Calculated properties

formula & symmetry & theory & result & measured \\
\hline
Al$_{2}$Fe$_{3}$Si$_{3}$ & P$\bar{1}$ & r2SCAN & r2SCAN gap without the coupling 0.41 eV & band gap 0.18 eV (polycrystal, Arrhenius plot of resistivity) \\
Cl$_{2}$SeTl$_{4}$ & I$\bar{4}$2d & r2SCAN+rVV10 & mean Bader basin volume (Tl) 29.9 Å³; mean Bader basin volume (Se) 33.5 Å³; mean Bader basin volume (Cl) 28.6 Å³ & - \\
Cu$_{3}$La$_{2}$Pt & Pmm2 & r2SCAN & volume 21.2 Å³ per atom & - \\
SrLuAuSe3 & P21/m & r2SCAN+rVV10 & field gradient Vzz (Sr) 2.83 ×10²¹ V/m²; field gradient's asymmetry (Sr) 0.68; quadrupole coupling size (Sr) 20.9 MHz; highest NQR line (Sr) 3.34 MHz; field gradient Vzz (Lu) -4.92 ×10²¹ V/m²; field gradient's asymmetry (Lu) 0.92 & - \\
Cs$_{2}$Se$_{4}$TiZn & Fddd & r2SCAN+rVV10 & nearest neighbours (Ti–Se) 2.39 Å; nearest neighbours (Zn–Se) 2.46 Å; nearest neighbours (Cs–Se) 3.67 Å & - \\
FeIr & R$\bar{3}$m & r2SCAN & volume 13.3 Å³ per atom & - \\
YFeF6 & C2/m & r2SCAN+U+rVV10 & distance to the next valence band of its spin 0.15 eV & - \\
AsSc$_{2}$Se & Pmmn & r2SCAN & field gradient Vzz (As) 2.36 ×10²¹ V/m²; field gradient's asymmetry (As) 0.11; quadrupole coupling size (As) 17.8 MHz; highest NQR line (As) 8.89 MHz; field gradient Vzz (Se) -1.06 ×10²¹ V/m²; field gradient's asymmetry (Se) 0.14 & - \\
Cs$_{2}$H$_{6}$IrNa & P$\bar{3}$m1 & r2SCAN & electron density of states mass 0.47 m_e; effective density of conduction states at 300 K 8.1e+18 per cm³; distance to the next conduction band 1.43 eV; hole mass 18 m_e; hole density of states mass 26 m_e; effective density of valence states at 300 K 3.3e+21 per cm³ & - \\
BaPtAuSb2 & P21/m & r2SCAN+rVV10 & interband ε2 (3 eV) 11; interband ε2 (5 eV) 7.4 & - \\
Al$_{11}$CoLa & C2/m & r2SCAN & interband ε2 (0.5 eV) 144; interband ε2 (0.75 eV) 93; interband ε2 (1 eV) 76; interband ε2 (1.25 eV) 59; interband ε2 (1.5 eV) 45; interband ε2 (2 eV) 30 & - \\
Br$_{6}$HgIr & C2/m & r2SCAN+rVV10 & plasma frequency 0.45 eV; rms Fermi velocity 1.01 ×10⁵ m/s; resistivity times mean free path 283 ×10⁻¹⁶ Ω m²; lowest plasma frequency 0.22 eV; highest plasma frequency 0.69 eV; resistivity times mean free path along best axis 134 ×10⁻¹⁶ Ω m² & - \\